First-principles data

LiZrCoSi [F-43m, cubic], temperature: 300
functional: Boltzmann equation in PET-MAD, on a structure that the potential relaxed and DFT didn't
share of the lattice thermal conductivity that is tunnelling between modes at 300 K by the Boltzmann equation in a learned potential: 5.19 %
share of the heat-carrying phonons' scattering that is by four-phonon collisions at 300 K by the Boltzmann equation in a learned potential: 13.3 %
free path beyond which half of the heat is carried at 300 K by the Boltzmann equation in a learned potential: 14.0 nm
lattice thermal conductivity along a at 300 K by the Boltzmann equation in a learned potential: 2.81 W/(m K)
lattice thermal conductivity along b at 300 K by the Boltzmann equation in a learned potential: 2.81 W/(m K)
lattice thermal conductivity along c at 300 K by the Boltzmann equation in a learned potential: 2.81 W/(m K)

copper gallium sulfide (CuGaS<sub>2</sub>) [I-42d, tetragonal], temperature: 300
functional: Boltzmann equation in PET-MAD, on a structure that the potential relaxed and DFT didn't
share of the lattice thermal conductivity that is tunnelling between modes at 300 K by the Boltzmann equation in a learned potential: 2.13 %
share of the heat-carrying phonons' scattering that is by four-phonon collisions at 300 K by the Boltzmann equation in a learned potential: 16.7 %
free path beyond which half of the heat is carried at 300 K by the Boltzmann equation in a learned potential: 152.9 nm
lattice thermal conductivity along a at 300 K by the Boltzmann equation in a learned potential: 7.58 W/(m K)
lattice thermal conductivity along b at 300 K by the Boltzmann equation in a learned potential: 7.58 W/(m K)
lattice thermal conductivity along c at 300 K by the Boltzmann equation in a learned potential: 7.68 W/(m K)
experimental value: thermal conductivity = 9.3 W/(m K) (295 K)

zincblende magnesium selenide [F-43m, cubic], temperature: 300
functional: Boltzmann equation in PET-MAD, on a structure that the potential relaxed and DFT didn't
share of the lattice thermal conductivity that is tunnelling between modes at 300 K by the Boltzmann equation in a learned potential: 1.01 %
share of the heat-carrying phonons' scattering that is by four-phonon collisions at 300 K by the Boltzmann equation in a learned potential: 15.1 %
free path beyond which half of the heat is carried at 300 K by the Boltzmann equation in a learned potential: 82.0 nm
lattice thermal conductivity along a at 300 K by the Boltzmann equation in a learned potential: 24.83 W/(m K)
lattice thermal conductivity along b at 300 K by the Boltzmann equation in a learned potential: 24.83 W/(m K)
lattice thermal conductivity along c at 300 K by the Boltzmann equation in a learned potential: 24.83 W/(m K)

LiBe<sub>2</sub>AlS<sub>4</sub> [I-4, tetragonal], temperature: 300, grain: 20
functional: Boltzmann equation in PET-MAD, on a structure that the potential relaxed and DFT didn't
share of the lattice thermal conductivity that is tunnelling between modes at 300 K by the Boltzmann equation in a learned potential: 0.25 %
share of the heat-carrying phonons' scattering that is by four-phonon collisions at 300 K by the Boltzmann equation in a learned potential: 5.6 %
free path beyond which half of the heat is carried at 300 K by the Boltzmann equation in a learned potential: 146.6 nm
lattice thermal conductivity along a at 300 K by the Boltzmann equation in a learned potential: 40.80 W/(m K)
lattice thermal conductivity along b at 300 K by the Boltzmann equation in a learned potential: 40.80 W/(m K)
lattice thermal conductivity along c at 300 K by the Boltzmann equation in a learned potential: 35.80 W/(m K)

Tl<sub>2</sub>Ag<sub>4</sub>La<sub>2</sub>ThTe<sub>8</sub> [C2/m, monoclinic], temperature: 300
functional: Boltzmann equation in PET-MAD, on a structure that the potential relaxed and DFT didn't
share of the lattice thermal conductivity that is tunnelling between modes at 300 K by the Boltzmann equation in a learned potential: 32.95 %
share of the heat-carrying phonons' scattering that is by four-phonon collisions at 300 K by the Boltzmann equation in a learned potential: 25.7 %
free path beyond which half of the heat is carried at 300 K by the Boltzmann equation in a learned potential: 3.6 nm
lattice thermal conductivity along a at 300 K by the Boltzmann equation in a learned potential: 0.19 W/(m K)
lattice thermal conductivity along b at 300 K by the Boltzmann equation in a learned potential: 0.53 W/(m K)
lattice thermal conductivity along c at 300 K by the Boltzmann equation in a learned potential: 0.30 W/(m K)

AgCd2InS4 [I-42m], temperature: 300
functional: Boltzmann equation in PET-MAD, on a structure that the potential relaxed and DFT didn't
share of the lattice thermal conductivity that is tunnelling between modes at 300 K by the Boltzmann equation in a learned potential: 8.52 %
share of the heat-carrying phonons' scattering that is by four-phonon collisions at 300 K by the Boltzmann equation in a learned potential: 35.5 %
free path beyond which half of the heat is carried at 300 K by the Boltzmann equation in a learned potential: 13.1 nm
lattice thermal conductivity along a at 300 K by the Boltzmann equation in a learned potential: 1.25 W/(m K)
lattice thermal conductivity along b at 300 K by the Boltzmann equation in a learned potential: 1.25 W/(m K)
lattice thermal conductivity along c at 300 K by the Boltzmann equation in a learned potential: 1.21 W/(m K)

Cu<sub>4</sub>GeO<sub>4</sub> [I4<sub>1</sub>/a, tetragonal], temperature: 300
functional: Boltzmann equation in PET-MAD, on a structure that the potential relaxed and DFT didn't
share of the lattice thermal conductivity that is tunnelling between modes at 300 K by the Boltzmann equation in a learned potential: 12.95 %
share of the heat-carrying phonons' scattering that is by four-phonon collisions at 300 K by the Boltzmann equation in a learned potential: 19.1 %
free path beyond which half of the heat is carried at 300 K by the Boltzmann equation in a learned potential: 12.9 nm
lattice thermal conductivity along a at 300 K by the Boltzmann equation in a learned potential: 3.47 W/(m K)
lattice thermal conductivity along b at 300 K by the Boltzmann equation in a learned potential: 3.47 W/(m K)
lattice thermal conductivity along c at 300 K by the Boltzmann equation in a learned potential: 1.43 W/(m K)

titanium dioxide (TiO<sub>2</sub>) [Pbca, orthorhombic], temperature: 300
functional: Boltzmann equation in PET-MAD, on a structure that the potential relaxed and DFT didn't
share of the lattice thermal conductivity that is tunnelling between modes at 300 K by the Boltzmann equation in a learned potential: 18.59 %
share of the heat-carrying phonons' scattering that is by four-phonon collisions at 300 K by the Boltzmann equation in a learned potential: 7.7 %
free path beyond which half of the heat is carried at 300 K by the Boltzmann equation in a learned potential: 18.8 nm
lattice thermal conductivity along a at 300 K by the Boltzmann equation in a learned potential: 5.56 W/(m K)
lattice thermal conductivity along b at 300 K by the Boltzmann equation in a learned potential: 5.66 W/(m K)
lattice thermal conductivity along c at 300 K by the Boltzmann equation in a learned potential: 5.13 W/(m K)
experimental value: TiO2 (P42/mnm): thermal conductivity = 9.3 W/(m K) (along c, 295 K, time-domain thermoreflectance); TiO2 (rutile, P42/mnm): thermal conductivity = 8.8 W/(m K) (single crystal, in the basal plane, 313 K)

MgSb2O6 [P42/mnm], temperature: 300
functional: Boltzmann equation in PET-MAD, on a structure that the potential relaxed and DFT didn't
share of the lattice thermal conductivity that is tunnelling between modes at 300 K by the Boltzmann equation in a learned potential: 1.02 %
share of the heat-carrying phonons' scattering that is by four-phonon collisions at 300 K by the Boltzmann equation in a learned potential: 2.7 %
free path beyond which half of the heat is carried at 300 K by the Boltzmann equation in a learned potential: 95.2 nm
lattice thermal conductivity along a at 300 K by the Boltzmann equation in a learned potential: 26.16 W/(m K)
lattice thermal conductivity along b at 300 K by the Boltzmann equation in a learned potential: 26.16 W/(m K)
lattice thermal conductivity along c at 300 K by the Boltzmann equation in a learned potential: 30.04 W/(m K)

LiLa<sub>2</sub>SbO<sub>6</sub> [P2<sub>1</sub>/c, monoclinic], temperature: 300
functional: Boltzmann equation in PET-MAD, on a structure that the potential relaxed and DFT didn't
share of the lattice thermal conductivity that is tunnelling between modes at 300 K by the Boltzmann equation in a learned potential: 14.79 %
share of the heat-carrying phonons' scattering that is by four-phonon collisions at 300 K by the Boltzmann equation in a learned potential: 3.8 %
free path beyond which half of the heat is carried at 300 K by the Boltzmann equation in a learned potential: 21.6 nm
lattice thermal conductivity along a at 300 K by the Boltzmann equation in a learned potential: 2.54 W/(m K)
lattice thermal conductivity along b at 300 K by the Boltzmann equation in a learned potential: 2.24 W/(m K)
lattice thermal conductivity along c at 300 K by the Boltzmann equation in a learned potential: 2.59 W/(m K)

MgW6O12 [R3], temperature: 300
functional: Boltzmann equation in PET-MAD, on a structure that the potential relaxed and DFT didn't
share of the lattice thermal conductivity that is tunnelling between modes at 300 K by the Boltzmann equation in a learned potential: 1.61 %
share of the heat-carrying phonons' scattering that is by four-phonon collisions at 300 K by the Boltzmann equation in a learned potential: 3.5 %
free path beyond which half of the heat is carried at 300 K by the Boltzmann equation in a learned potential: 149.3 nm
lattice thermal conductivity along a at 300 K by the Boltzmann equation in a learned potential: 7.17 W/(m K)
lattice thermal conductivity along b at 300 K by the Boltzmann equation in a learned potential: 7.17 W/(m K)
lattice thermal conductivity along c at 300 K by the Boltzmann equation in a learned potential: 13.90 W/(m K)

SrThAs2 [I41/amd], temperature: 300, grain: 50
functional: Boltzmann equation in PET-MAD, on a structure that the potential relaxed and DFT didn't
share of the lattice thermal conductivity that is tunnelling between modes at 300 K by the Boltzmann equation in a learned potential: 2.82 %
share of the heat-carrying phonons' scattering that is by four-phonon collisions at 300 K by the Boltzmann equation in a learned potential: 11.6 %
free path beyond which half of the heat is carried at 300 K by the Boltzmann equation in a learned potential: 26.0 nm
lattice thermal conductivity along a at 300 K by the Boltzmann equation in a learned potential: 7.99 W/(m K)
lattice thermal conductivity along b at 300 K by the Boltzmann equation in a learned potential: 7.99 W/(m K)
lattice thermal conductivity along c at 300 K by the Boltzmann equation in a learned potential: 4.00 W/(m K)

FeAlF<sub>5</sub> [C2/c, monoclinic], temperature: 300
functional: Boltzmann equation in PET-OMat, on a structure that the potential relaxed and DFT didn't
share of the lattice thermal conductivity that is tunnelling between modes at 300 K by the Boltzmann equation in a learned potential: 17.29 %
share of the heat-carrying phonons' scattering that is by four-phonon collisions at 300 K by the Boltzmann equation in a learned potential: 17.5 %
free path beyond which half of the heat is carried at 300 K by the Boltzmann equation in a learned potential: 3.1 nm
lattice thermal conductivity along a at 300 K by the Boltzmann equation in a learned potential: 3.04 W/(m K)
lattice thermal conductivity along b at 300 K by the Boltzmann equation in a learned potential: 3.65 W/(m K)
lattice thermal conductivity along c at 300 K by the Boltzmann equation in a learned potential: 4.92 W/(m K)

AgAsS<sub>2</sub> [R-3, rhombohedral], temperature: 300
functional: Boltzmann equation in PET-MAD, on a structure that the potential relaxed and DFT didn't
share of the lattice thermal conductivity that is tunnelling between modes at 300 K by the Boltzmann equation in a learned potential: 31.77 %
share of the heat-carrying phonons' scattering that is by four-phonon collisions at 300 K by the Boltzmann equation in a learned potential: 14.5 %
free path beyond which half of the heat is carried at 300 K by the Boltzmann equation in a learned potential: 20.2 nm
lattice thermal conductivity along a at 300 K by the Boltzmann equation in a learned potential: 0.53 W/(m K)
lattice thermal conductivity along b at 300 K by the Boltzmann equation in a learned potential: 0.53 W/(m K)
lattice thermal conductivity along c at 300 K by the Boltzmann equation in a learned potential: 0.39 W/(m K)

LaAlTeO<sub>6</sub> [P312, trigonal], temperature: 300
functional: Boltzmann equation in PET-MAD, on a structure that the potential relaxed and DFT didn't
share of the lattice thermal conductivity that is tunnelling between modes at 300 K by the Boltzmann equation in a learned potential: 2.38 %
share of the heat-carrying phonons' scattering that is by four-phonon collisions at 300 K by the Boltzmann equation in a learned potential: 4.0 %
free path beyond which half of the heat is carried at 300 K by the Boltzmann equation in a learned potential: 32.1 nm
lattice thermal conductivity along a at 300 K by the Boltzmann equation in a learned potential: 8.63 W/(m K)
lattice thermal conductivity along b at 300 K by the Boltzmann equation in a learned potential: 8.63 W/(m K)
lattice thermal conductivity along c at 300 K by the Boltzmann equation in a learned potential: 8.00 W/(m K)

InMo2ReO8 [Cm], temperature: 300
functional: Boltzmann equation in PET-MAD, on a structure that the potential relaxed and DFT didn't
share of the lattice thermal conductivity that is tunnelling between modes at 300 K by the Boltzmann equation in a learned potential: 1.24 %
share of the heat-carrying phonons' scattering that is by four-phonon collisions at 300 K by the Boltzmann equation in a learned potential: 2.5 %
free path beyond which half of the heat is carried at 300 K by the Boltzmann equation in a learned potential: 63.5 nm
lattice thermal conductivity along a at 300 K by the Boltzmann equation in a learned potential: 16.02 W/(m K)
lattice thermal conductivity along b at 300 K by the Boltzmann equation in a learned potential: 15.21 W/(m K)
lattice thermal conductivity along c at 300 K by the Boltzmann equation in a learned potential: 7.54 W/(m K)

copper bismuth oxide (Bi<sub>2</sub>CuO<sub>4</sub>) [P4/ncc, tetragonal], temperature: 300
functional: Boltzmann equation in PET-MAD, on a structure that the potential relaxed and DFT didn't
share of the lattice thermal conductivity that is tunnelling between modes at 300 K by the Boltzmann equation in a learned potential: 10.00 %
share of the heat-carrying phonons' scattering that is by four-phonon collisions at 300 K by the Boltzmann equation in a learned potential: 5.0 %
free path beyond which half of the heat is carried at 300 K by the Boltzmann equation in a learned potential: 41.2 nm
lattice thermal conductivity along a at 300 K by the Boltzmann equation in a learned potential: 3.45 W/(m K)
lattice thermal conductivity along b at 300 K by the Boltzmann equation in a learned potential: 3.45 W/(m K)
lattice thermal conductivity along c at 300 K by the Boltzmann equation in a learned potential: 3.93 W/(m K)

CuPdO<sub>2</sub> [Pmmm, orthorhombic], temperature: 300
functional: Boltzmann equation in PET-MAD, on a structure that the potential relaxed and DFT didn't
share of the lattice thermal conductivity that is tunnelling between modes at 300 K by the Boltzmann equation in a learned potential: 0.30 %
share of the heat-carrying phonons' scattering that is by four-phonon collisions at 300 K by the Boltzmann equation in a learned potential: 8.3 %
free path beyond which half of the heat is carried at 300 K by the Boltzmann equation in a learned potential: 70.8 nm
lattice thermal conductivity along a at 300 K by the Boltzmann equation in a learned potential: 31.48 W/(m K)
lattice thermal conductivity along b at 300 K by the Boltzmann equation in a learned potential: 58.06 W/(m K)
lattice thermal conductivity along c at 300 K by the Boltzmann equation in a learned potential: 34.48 W/(m K)

corundum-type Mg<sub>4</sub>Ta<sub>2</sub>O<sub>9</sub>, temperature: 300
functional: Boltzmann equation in PET-MAD, on a structure that the potential relaxed and DFT didn't
share of the lattice thermal conductivity that is tunnelling between modes at 300 K by the Boltzmann equation in a learned potential: 7.99 %
share of the heat-carrying phonons' scattering that is by four-phonon collisions at 300 K by the Boltzmann equation in a learned potential: 3.8 %
free path beyond which half of the heat is carried at 300 K by the Boltzmann equation in a learned potential: 42.3 nm
lattice thermal conductivity along a at 300 K by the Boltzmann equation in a learned potential: 6.68 W/(m K)
lattice thermal conductivity along b at 300 K by the Boltzmann equation in a learned potential: 6.68 W/(m K)
lattice thermal conductivity along c at 300 K by the Boltzmann equation in a learned potential: 7.86 W/(m K)

Cs<sub>3</sub>AgAl<sub>4</sub>O<sub>8</sub> [P-1, triclinic], temperature: 300
functional: Boltzmann equation in PET-MAD, on a structure that the potential relaxed and DFT didn't
share of the lattice thermal conductivity that is tunnelling between modes at 300 K by the Boltzmann equation in a learned potential: 39.11 %
share of the heat-carrying phonons' scattering that is by four-phonon collisions at 300 K by the Boltzmann equation in a learned potential: 11.1 %
free path beyond which half of the heat is carried at 300 K by the Boltzmann equation in a learned potential: 1.8 nm
lattice thermal conductivity along a at 300 K by the Boltzmann equation in a learned potential: 1.54 W/(m K)
lattice thermal conductivity along b at 300 K by the Boltzmann equation in a learned potential: 0.36 W/(m K)
lattice thermal conductivity along c at 300 K by the Boltzmann equation in a learned potential: 1.34 W/(m K)

SrLaNiRhC4 [P41], temperature: 300
functional: Boltzmann equation in PET-MAD, on a structure that the potential relaxed and DFT didn't
share of the lattice thermal conductivity that is tunnelling between modes at 300 K by the Boltzmann equation in a learned potential: 3.04 %
share of the heat-carrying phonons' scattering that is by four-phonon collisions at 300 K by the Boltzmann equation in a learned potential: 5.0 %
free path beyond which half of the heat is carried at 300 K by the Boltzmann equation in a learned potential: 57.9 nm
lattice thermal conductivity along a at 300 K by the Boltzmann equation in a learned potential: 6.18 W/(m K)
lattice thermal conductivity along b at 300 K by the Boltzmann equation in a learned potential: 6.18 W/(m K)
lattice thermal conductivity along c at 300 K by the Boltzmann equation in a learned potential: 6.36 W/(m K)

OsIrZnGa<sub>3</sub> [C2, monoclinic], temperature: 300
functional: Boltzmann equation in PET-MAD, on a structure that the potential relaxed and DFT didn't
share of the lattice thermal conductivity that is tunnelling between modes at 300 K by the Boltzmann equation in a learned potential: 4.00 %
share of the heat-carrying phonons' scattering that is by four-phonon collisions at 300 K by the Boltzmann equation in a learned potential: 6.0 %
free path beyond which half of the heat is carried at 300 K by the Boltzmann equation in a learned potential: 20.1 nm
lattice thermal conductivity along a at 300 K by the Boltzmann equation in a learned potential: 4.74 W/(m K)
lattice thermal conductivity along b at 300 K by the Boltzmann equation in a learned potential: 3.48 W/(m K)
lattice thermal conductivity along c at 300 K by the Boltzmann equation in a learned potential: 4.78 W/(m K)

Zn2AuInSn2Te8 [P-4], temperature: 300
functional: Boltzmann equation in PET-MAD, on a structure that the potential relaxed and DFT didn't
share of the lattice thermal conductivity that is tunnelling between modes at 300 K by the Boltzmann equation in a learned potential: 27.30 %
share of the heat-carrying phonons' scattering that is by four-phonon collisions at 300 K by the Boltzmann equation in a learned potential: 15.2 %
free path beyond which half of the heat is carried at 300 K by the Boltzmann equation in a learned potential: 4.9 nm
lattice thermal conductivity along a at 300 K by the Boltzmann equation in a learned potential: 0.37 W/(m K)
lattice thermal conductivity along b at 300 K by the Boltzmann equation in a learned potential: 0.37 W/(m K)
lattice thermal conductivity along c at 300 K by the Boltzmann equation in a learned potential: 0.42 W/(m K)

Rb3TlZn6O8 [P21], temperature: 300
functional: Boltzmann equation in PET-MAD, on a structure that the potential relaxed and DFT didn't
share of the lattice thermal conductivity that is tunnelling between modes at 300 K by the Boltzmann equation in a learned potential: 32.46 %
share of the heat-carrying phonons' scattering that is by four-phonon collisions at 300 K by the Boltzmann equation in a learned potential: 8.4 %
free path beyond which half of the heat is carried at 300 K by the Boltzmann equation in a learned potential: 8.5 nm
lattice thermal conductivity along a at 300 K by the Boltzmann equation in a learned potential: 0.94 W/(m K)
lattice thermal conductivity along b at 300 K by the Boltzmann equation in a learned potential: 1.03 W/(m K)
lattice thermal conductivity along c at 300 K by the Boltzmann equation in a learned potential: 1.40 W/(m K)